Calculated properties

Q: What does RS-DDH give for Hg replacing Tl (HgTl) in TlCsTe (P3m1, No. 156) (1/9 substitution) (remark: doubtful)?
A: The computed maximum bandgap in the neighbourhood of the Fermi energy is 0.801 eV.

Task: estimate the GW (G0W0 from r2SCAN) result for InAl3P2Sb2 (P3m1).
Answer: computed maximum bandgap in the neighbourhood of the Fermi energy 1.140 eV and computed HOMO-LUMO energy gap ΔE_HL 1.140 eV

Task: estimate the optB88-vdW result for Ge replacing Mo (GeMo) in orthorhombic molybdenum(VI) oxide (dopant: Ge, 12.5%) (remark: doubtful).
Answer: computed maximum bandgap in the neighbourhood of the Fermi energy 0.735 eV
In experiments on undoped MoO3 (orthorhombic layered, Pnma), the band gap is 3.0 eV.

Task: estimate the HSE06 hybrid DFT result for Al2In4P5Sb (P1, No. 1).
Answer: computed maximum bandgap in the neighbourhood of the Fermi energy 1.333 eV and computed HOMO-LUMO energy gap ΔE_HL 1.333 eV

Q: What does B3LYP give for GaMnMg2N4 (Pmn2_1, No. 31)?
A: The computed maximum bandgap in the neighbourhood of the Fermi energy is 2.055 eV, the computed HOMO-LUMO energy gap ΔE_HL is 2.055 eV and the max. atomic spin moment m_s is 1.782 μ_B.

Q: What does HSE06 hybrid DFT give for F replacing O (FO) in barium manganese tungstate (Ba2MnWO6) (I4/mmm, No. 139) (1/18 substitution) (remark: not the ground state)?
A: The computed maximum bandgap in the neighbourhood of the Fermi energy is 1.714 eV, the computed HOMO-LUMO energy gap ΔE_HL is 0.000 eV, the cell spin magnetic moment is 14 μ_B and the max. atomic spin moment m_s is 4.322 μ_B.

Q: What does HSE06 hybrid DFT give for a neutral Rb vacancy defect (VRb) in RbGeBr2I (P2_1/m, No. 11) (periodic cell with 30 atoms)?
A: The computed maximum bandgap in the neighbourhood of the Fermi energy is 2.101 eV, the computed HOMO-LUMO energy gap ΔE_HL is 0.764 eV, the cell spin magnetic moment is 1 μ_B and the max. atomic spin moment m_s is 0.162 μ_B.

Q: What does HSE12s give for a 2D form of MoWS2Se2?
A: The computed maximum bandgap in the neighbourhood of the Fermi energy is 2.087 eV and the computed HOMO-LUMO energy gap ΔE_HL is 2.087 eV.

Task: estimate the HSE06 hybrid DFT result for a neutral Br vacancy defect (VBr) (site 1 of 2) in Ag2NaSbBr6 (R3, No. 146) (periodic cell with 30 atoms).
Answer: computed maximum bandgap in the neighbourhood of the Fermi energy 1.638 eV, computed HOMO-LUMO energy gap ΔE_HL 1.638 eV, cell spin magnetic moment 1 μ_B and max. atomic spin moment m_s 0.576 μ_B

Q: What does GGA-PBEsol give for Mo replacing Ag (MoAg) in chalcopyrite silver aluminum telluride (1/8 substitution) (remark: doubtful)?
A: The computed maximum bandgap in the neighbourhood of the Fermi energy is 0.226 eV.
Experimentally, undoped AgAlTe2 (chalcopyrite, I-42d) has a band gap of 2.27 eV (direct).

Task: estimate the HSE06 hybrid DFT result for InSiTe3 (P-31m, No. 162).
Answer: computed maximum bandgap in the neighbourhood of the Fermi energy 0.954 eV and computed HOMO-LUMO energy gap ΔE_HL 0.954 eV

Task: estimate the r2SCAN meta-GGA result for a neutral Cd vacancy defect (VCd) (site 6 of 6) in cadmium sulphide (CdS) (P1, No. 1) (periodic cell with 36 atoms).
Answer: computed maximum bandgap in the neighbourhood of the Fermi energy 1.331 eV and computed HOMO-LUMO energy gap ΔE_HL 0.000 eV
Experiment gives undoped CdS (P63mc) a band gap of 2.58 eV (at 1.3 K).

Task: estimate the HSE06 hybrid DFT result for Ta replacing Zr (TaZr) in Bi2Ni2ZrMg (Fdd2, No. 43) (1/4 substitution).
Answer: computed maximum bandgap in the neighbourhood of the Fermi energy 0.325 eV and computed HOMO-LUMO energy gap ΔE_HL 0.000 eV

Q: What does HSE06+D3(BJ) give for neutral Cu at an interstitial site (Cu_{i}) in AsNbO4 (P-1, No. 2) (periodic cell with 36 atoms)?
A: The computed maximum bandgap in the neighbourhood of the Fermi energy is 2.667 eV, the computed HOMO-LUMO energy gap ΔE_HL is 0.176 eV, the cell spin magnetic moment is 1 μ_B and the max. atomic spin moment m_s is 0.289 μ_B.

Task: estimate the GGA-PBEsol result for Cd replacing Sn (CdSn) in calcium orthostannate (Ca2SnO4) (Pbam, No. 55) (1/4 substitution) (remark: doubtful: the moment doesn't fit the electron count, so bands are partly filled on this k-mesh).
Answer: computed maximum bandgap in the neighbourhood of the Fermi energy 2.344 eV and computed HOMO-LUMO energy gap ΔE_HL 0.000 eV
Measurements on undoped Ca2SnO4 (Pbam) find a band gap of 5.05 eV.

Q: What does r2SCAN+D3(BJ) give for a neutral S vacancy defect (VS) (site 7 of 10) in PtSn2Zr2S10 (P3m1, No. 156) (periodic cell with 45 atoms)?
A: The computed maximum bandgap in the neighbourhood of the Fermi energy is 0.786 eV and the computed HOMO-LUMO energy gap ΔE_HL is 0.786 eV.

Q: What does r2SCAN+rVV10 give for Ga replacing B (GaB) (site 4 of 5) in In2B5N7 (Cm, No. 8) (1/15 substitution)?
A: The computed maximum bandgap in the neighbourhood of the Fermi energy is 0.983 eV and the computed HOMO-LUMO energy gap ΔE_HL is 0.983 eV.

Q: What does HSE06 hybrid DFT give for As replacing S (AsS) (next to 3 Sn) in Sn3ZrS4Se4 (C2/m, No. 12) (dopant: As, 25%)?
A: The computed maximum bandgap in the neighbourhood of the Fermi energy is 0.384 eV and the computed HOMO-LUMO energy gap ΔE_HL is 0.000 eV.

Q: What does HSE06 hybrid DFT give for Pt replacing Li (PtLi) (site 1 of 3) in TaLi7O6 (R3, No. 146) (1/28 substitution)?
A: The computed maximum bandgap in the neighbourhood of the Fermi energy is 2.566 eV, the computed HOMO-LUMO energy gap ΔE_HL is 2.566 eV, the cell spin magnetic moment is 1 μ_B and the max. atomic spin moment m_s is 0.683 μ_B.

Q: What does HSE06+D3(BJ) give for Hf2Zr2S5Se3 (Pm)?
A: The computed maximum bandgap in the neighbourhood of the Fermi energy is 1.027 eV and the computed HOMO-LUMO energy gap ΔE_HL is 1.027 eV.

Task: estimate the r2SCAN meta-GGA result for a neutral Se vacancy defect (VSe) (6-fold site) in Ge7SSe2Te4 (Cm, No. 8) (periodic cell with 42 atoms).
Answer: computed maximum bandgap in the neighbourhood of the Fermi energy 0.281 eV and computed HOMO-LUMO energy gap ΔE_HL 0.089 eV

Task: estimate the PBEsol+U result for Cu replacing Ge (CuGe) (5-fold site) in orthorhombic CaGe2O5 (1/8 substitution) (remark: doubtful).
Answer: computed maximum bandgap in the neighbourhood of the Fermi energy 1.520 eV

Task: estimate the GGA-PBEsol result for a neutral As vacancy defect (VAs) (site 1 of 2) in Ga2In2PAs3 (C2, No. 5) (periodic cell with 32 atoms).
Answer: computed maximum bandgap in the neighbourhood of the Fermi energy 0.613 eV and computed HOMO-LUMO energy gap ΔE_HL 0.000 eV

Q: What does HSE06 hybrid DFT give for SnGe14Si (P3m1, No. 156)?
A: The computed maximum bandgap in the neighbourhood of the Fermi energy is 0.249 eV and the computed HOMO-LUMO energy gap ΔE_HL is 0.249 eV.